As measured, Y3MnAu5 (R-3) has a volume of 20.97 Å³/atom (293 K, diffraction). We ran PBE on rhombohedral Y<sub>3</sub>MnAu<sub>5</sub> in R-3 and found that its average volume per atom is 21 Å3/atom.

When trigonal PtSSe in P-3m1 is calculated with PBE+D3(BJ), the average volume per atom is 18 Å3/atom.

When orthorhombic InAlPAs in Pmm2 (at a pressure of 1 GPa) is calculated with PBE, the average volume per atom is 24 Å3/atom.

We ran PBE on trigonal Ag<sub>8</sub>Cu<sub>7</sub>Al in P3m1 (uniaxial strain ε = -0.75% along [11-20]) and found that its average volume per atom is 15 Å3/atom.

We ran PET-MAD-S 1.6 (machine-learned potential) on orthorhombic Cs<sub>2</sub>SnBr<sub>3</sub>I<sub>3</sub> in Fmm2 and found that its average volume per atom is 41 Å3/atom.

In the lab, MnPtSn (F-43m) shows a volume of 20.48 Å³/atom (diffraction). We ran rev-vdW-DF2 on MnPtSn in P42/mmc and found that its average volume per atom is 20 Å3/atom.

In the lab, YTaO4 (P2/c) shows a volume of 12.21 Å³/atom (diffraction). When tetragonal yttrium orthotantalate (YTaO<sub>4</sub>) in P-4m2 is calculated with MACE-MPA-0 (machine-learned potential), the average volume per atom is 12 Å3/atom.

When orthorhombic Fe<sub>2</sub>CoPt in Cmcm is calculated with PBEsol, the average volume per atom is 12 Å3/atom.

We ran optB88-vdW on orthorhombic RuCuAl<sub>4</sub> in Cmmm (ε<sub>biax</sub> = -1% in the (100) plane) and found that its average volume per atom is 14 Å3/atom.

We ran PBEsol on orthorhombic Pb<sub>3</sub>ZrTi<sub>2</sub>O<sub>9</sub> in Cmmm and found that its average volume per atom is 13 Å3/atom.

When WNb2ReS8 in Pmm2 is calculated with GFN1-xTB (tight binding) (remark: doubtful: it relaxed to a cell whose proportions differ from the given one's by over 8%), the average volume per atom is 16 Å3/atom.

We ran PBE on cubic Pt<sub>3</sub>Au in Pm-3m and found that its average volume per atom is 16 Å3/atom.

We ran PET-MAD-S 1.6 (machine-learned potential) on rhombohedral ordered Sn<sub>0.4</sub>Ge<sub>0.2</sub>Si<sub>0.4</sub> in R3m (ε<sub>biax</sub> = +2% in the (0001) plane) and found that its average volume per atom is 27 Å3/atom.

We ran PBE+U on GdRh4Al2Ge4 in I-42m and found that its average volume per atom is 18 Å3/atom.

We ran LDA on HfTi3Si4 in Pmmm (at 5 GPa) and found that its average volume per atom is 14 Å3/atom.

We ran GFN1-xTB (tight binding) on trigonal ordered Ga<sub>0.5</sub>Al<sub>0.5</sub>P in P3m1 (ε<sub>biax</sub> = +2.4% in the (11-20) plane) and found that its average volume per atom is 23 Å3/atom.

When trigonal Au<sub>5</sub>Ag<sub>6</sub>In<sub>3</sub> in P3m1 is calculated with PET-OMat-S (machine-learned potential), the average volume per atom is 19 Å3/atom.

When hexagonal Na<sub>6</sub>SbBi in P-6m2 is calculated with PBE, the average volume per atom is 31 Å3/atom.

When rhombohedral Nb<sub>4</sub>V<sub>2</sub>Ir<sub>6</sub>Zn in R-3m is calculated with PBE, the average volume per atom is 16 Å3/atom.

We ran PBEsol on Ba2BiTaO6 in I4/m and found that its average volume per atom is 16 Å3/atom.

We ran r²SCAN on tetragonal ordered Ba<sub>0.5</sub>Ca<sub>0.5</sub>F<sub>2</sub> in P4/mmm (ε<sub>biax</sub> = +1% in the (001) plane) and found that its average volume per atom is 17 Å3/atom.

When unstrained Na2SO4 (Fddd) is measured, the volume is 12.67 Å³/atom (diffraction). When thenardite (disodium sulfate) (ε<sub>biax</sub> = +4.5% in the (001) plane) is calculated with WC, the average volume per atom is 14 Å3/atom.

Experiment gives unstrained WO3 (P21/c) a volume of 13.22 Å³/atom (diffraction). When WO3 in Pm-3m (-1.5% biaxial strain in the (001) plane) is calculated with BLYP, the average volume per atom is 14 Å3/atom.

Experimentally, InBi (P4/nmm) has a volume of 29.88 Å³/atom (diffraction). When orthorhombic indium monobismuthide (InBi) in Pmmn is calculated with PET-OMat-S (machine-learned potential), the average volume per atom is 30 Å3/atom.

We ran rVV10 on Au5HCl4 in I4/mmm and found that its average volume per atom is 24 Å3/atom.

We ran PET-MAD-S 1.6 (machine-learned potential) on SrPd2AsGe in I4mm and found that its average volume per atom is 20 Å3/atom.

We ran LDA on Mo2 S1 Se1 Te2 in P3m1 and found that its average volume per atom is 21 Å3/atom.

We ran SevenNet-l3i5 (machine-learned potential) on trigonal Cu<sub>2</sub>InAlO<sub>4</sub> in P-3m1 and found that its average volume per atom is 12 Å3/atom.

In experiments on unstrained SrSi6N8 (Imm2), the volume is 11.64 Å³/atom (diffraction). When orthorhombic SrSi<sub>6</sub>N<sub>8</sub> in Imm2 (uniaxial strain ε = -4.5% along [001]) is calculated with r²SCAN, the average volume per atom is 11 Å3/atom.

When orthorhombic Al<sub>4</sub>P<sub>2</sub>BiSb in Pmm2 is calculated with PBEsol, the average volume per atom is 25 Å3/atom.

We ran PET-OMat-S (machine-learned potential) on trigonal ordered Sc<sub>0.5</sub>Al<sub>0.5</sub>N in P-3m1 and found that its average volume per atom is 10 Å3/atom.

We ran optB88-vdW on hexagonal ordered W<sub>0.25</sub>Mo<sub>0.75</sub>Te<sub>2</sub> in P-6m2 and found that its average volume per atom is 27 Å3/atom.